Within r2SCAN meta-GGA, TiTaCu₄ (Immm, no. 71) is found to have a lattice constant a of 4.234 Å, a lattice constant b of 5.099 Å, a lattice constant c of 7.332 Å, a density of 10.13 g/cm³, a mean distance to the nearest neighbour of 2.479 Å and a mean distance from Ta to its 14 nearest neighbours of 2.727 Å.
TaAu (P4/nmm) was studied in r2SCAN meta-GGA, where its lattice constant a equals 2.876 Å, its lattice constant c equals 8.510 Å, its density equals 17.83 g/cm³ and its mean distance to the nearest neighbour equals 2.876 Å.
Sr₂Cu₃O₅ (Cmmm, no. 65) was studied in r2SCAN meta-GGA, where its lattice constant a equals 3.911 Å, its lattice constant b equals 19.35 Å, its lattice constant c equals 3.472 Å, its density equals 5.634 g/cm³ and its mean distance to the nearest neighbour equals 2.048 Å. When Sr2Cu3O5 (Cmmm) is measured, a = 3.929 Å (290 K, powder X-ray diffraction, on the paper's own axes).
InAlSb₂ (P-4m2, no. 115) (at a pressure of 1 GPa) was studied in r2SCAN meta-GGA, where its lattice constant a equals 4.472 Å, its lattice constant c equals 6.320 Å, its density equals 5.062 g/cm³, its mean distance to the nearest neighbour equals 2.709 Å, its shortest distance from Sb to its first shell of neighbours equals 2.678 Å and its longest distance from Sb to its first shell of neighbours equals 2.801 Å.
Ga₆Se₅S (P3m1, no. 156) (+2.4% uniaxial deformation along [1-100]) was studied in r²SCAN+D3(BJ), where its lattice constant a equals 3.790 Å, its lattice constant c equals 23.81 Å, its density equals 4.810 g/cm³, its mean distance to the nearest neighbour equals 2.431 Å, its shortest distance from Ga to its first shell of neighbours equals 2.375 Å and its longest distance from Ga to its first shell of neighbours equals 2.470 Å.
ThCr2Si2-type BaRu2As2 (I4/mmm) was studied in DFT (PBEsol), where its lattice constant a equals 4.145 Å, its lattice constant c equals 12.05 Å, its density equals 7.846 g/cm³ and its mean distance to the nearest neighbour equals 2.615 Å. When it is measured, a = 4.152, c = 12.25 Å (ThCr2Si2-type tetragonal, 300 K, powder XRD).
Within r2SCAN meta-GGA, RbNa₂SbO₄ (I-42m, no. 121) ((001)-plane biaxial strain: +1%) is found to have a lattice constant a of 6.011 Å, a lattice constant c of 7.572 Å, a density of 3.851 g/cm³, a mean distance to the nearest neighbour of 2.130 Å, a shortest distance from Rb to its first shell of neighbours of 2.899 Å and a longest distance from Rb to its first shell of neighbours of 3.129 Å.
Within HSE06+D3, SiSSe (Ima2, no. 46) (at a pressure of 2 GPa) is found to have a lattice constant a of 5.604 Å, a lattice constant b of 9.600 Å, a lattice constant c of 5.421 Å, a density of 3.169 g/cm³, a mean distance to the nearest neighbour of 2.169 Å and a shortest distance from S to its first shell of neighbours of 2.125 Å. When SiSSe (phase not stated) at ambient pressure is measured, the density is 2.67 g/cm³ (orthorhombic, shock-synthesised, X-ray density).